Computed values

PBEsol run on CsNO₃-II finished: a-axis length = 10.831 Å, length of lattice vector c = 7.667 Å; vs experiment: a = 10.902, c = 7.74 Å (diffraction)
HSEsol run on antifluorite Mg₂Sn in Fm3̄m, cubic finished: theoretical smallest valence-to-conduction band separation at the same k-point = 2.09 eV; vs experiment: smallest direct gap 1.2 eV
HSE06 run on chalcopyrite ZnGeAs₂ in I4̄2d, tetragonal finished: theoretical smallest valence-to-conduction band separation at the same k-point = 1.04 eV; vs experiment: band gap 1.15 eV (chalcopyrite, 300 K)
r2SCAN+D4 run on LiI in Fm-3m finished: volume per atom = 26.8 A^3/atom; vs experiment: volume 27.00 Å³/atom (diffraction)
r2SCANh run on trigonal Ni₃₁Si₁₂ in P321, trigonal finished: magnetic moment = 0.00 Bohr magnetons per atom
PBEsol run on tetragonal LaAgSb₂ in P4/nmm, tetragonal finished: formation energy = -0.78 eV/atom
vdW-DF-cx run on otavite (CdCO3) in R-3c finished: a-axis length = 4.961 Å, length of lattice vector c = 16.135 Å; vs experiment: a = 4.923, c = 16.287 Å (calcite type)
r2SCAN+rVV10, corrected for spin-orbit coupling run on Sr3Ga3TaSi2O14 in P321 finished: theoretical Eg = 4.70 eV
BLYP run on Na2CdSnS4 in C2 finished: formation energy = -0.88 eV/atom
LDA run on Mg3Cd in P63/mmc finished: a-axis length = 6.180 Å, length of lattice vector c = 4.882 Å; vs experiment: a = 6.28, c = 5.08 Å (DO19)
revTPSS run on cubic NaClO₃ in P2₁3, cubic finished: c33 = 42.0 GPa, c44 = 11.1 GPa, c66 = 11.1 GPa; vs experiment: C44 11.8 GPa (cubic, single crystal)
PET-OMat (a learned potential that was trained on PBE), at its own relaxed structure and not DFT's run on tetragonal RhSn₂ in I4/mcm, tetragonal finished: formation energy = -0.41 eV/atom
SCAN run on tetragonal AuI in P4₂/ncm, tetragonal finished: volume per atom = 33.4 A^3/atom; vs experiment: volume 32.48 Å³/atom (diffraction)
HSE06+D3 run on C14 ScFe₂ in P6₃/mmc, hexagonal finished: formation energy = -0.09 eV/atom
r2SCAN+D3 run on cubic RuSe₂ finished: a-axis length = 5.943 Å; vs experiment: a = 5.93 Å (C2 (pyrite type), diffraction)
PBE0 run on perovskite DyFeO₃ finished: optical dielectric constant = 4.95
r2SCAN run on orthorhombic ZnAs finished: b lattice parameter = 7.234 Å; vs experiment: a = 5.673, b = 7.275, c = 7.557 Å (300 K, diffraction, on the paper's own axes)
r2SCAN run on NaCl-type BaS finished: formation energy = -2.43 eV/atom; vs experiment: formation enthalpy -459 kJ/mol (298 K, thermochemical tables)
PBE0 run on orthorhombic perovskite TmFeO₃ finished: volume per atom = 10.9 A^3/atom; vs experiment: volume 11.10 Å³/atom (diffraction)
HSE06+D3 run on reedmergnerite (NaSi₃BO₈) finished: theoretical Eg = 7.31 eV
HSE06 run on monoclinic NaLiHSiB₃O₈ in P2₁/c, monoclinic finished: formation energy = -2.44 eV/atom
LDA run on c-Zr₃N₄ finished: volume per atom = 10.5 A^3/atom; vs experiment: volume 10.94 Å³/atom (diffraction)
RPBE run on cubic CaB₆ in Pm3̄m, cubic finished: c33 = 416 GPa, c44 = 40.4 GPa, c66 = 40.4 GPa
r2SCAN run on L12 FePt₃ (remark: in its own antiferromagnetic order) finished: magnetic moment = 0.00 Bohr magnetons per atom; vs experiment: FePt3 (disordered fcc, Fm-3m): saturation moment per atom 1 μB (disordered by cold working, low temperature)
BEEF-vdW run on orthorhombic Ba₄Ru₃O₁₀ in Cmce, orthorhombic finished: volume per atom = 15.3 A^3/atom
revPBE run on cubic CdO in Fm3̄m, cubic finished: formation energy = -0.89 eV/atom; vs experiment: formation enthalpy -258.35 kJ/mol (monteponite)
BLYP run on fcc Cs finished: longitudinal sound speed cl = 1.13 km/s, shear wave velocity = 0.534 km/s, TD = 35.4 K; vs experiment: Cs (Im-3m): longitudinal speed of sound 1090 m/s (295 K), transverse speed of sound 590 m/s, or 0.59 km/s (at 12 MHz); Cs (bcc, Im-3m): Debye temperature 40 K
BLYP run on triclinic La₄Cu₆MnS₁₀ in P1̄, triclinic finished: volume per atom = 21.1 A^3/atom; vs experiment: volume 19.36 Å³/atom (diffraction)
revPBE+D3 run on hexagonal LuMnO₃ in P6₃cm, hexagonal finished: a-axis length = 6.014 Å, length of lattice vector c = 11.465 Å; vs experiment: a = 6.046, c = 11.41 Å (hexagonal)
r2SCAN run on geikielite (MgTiO₃) in R3̄, rhombohedral, geometry optimized at the r²SCAN-D4 level (remark: of the electrons alone, at long wavelengths) finished: refractive index = 2.09, linear birefringence = 0.271; vs experiment: refractive index 2.19 (geikielite (hexagonal), mean index)
SCAN run on cotunnite (PbCl2) in Pnma finished: a-axis length = 7.637 Å, b lattice parameter = 4.532 Å, length of lattice vector c = 9.152 Å; vs experiment: a = 7.605 Å (compiled crystal data, on the paper's own axes)
vdW-DF-cx run on 3C-SiC finished: c33 = 385 GPa, c44 = 242 GPa, c66 = 242 GPa; vs experiment: C44 256 GPa (cubic)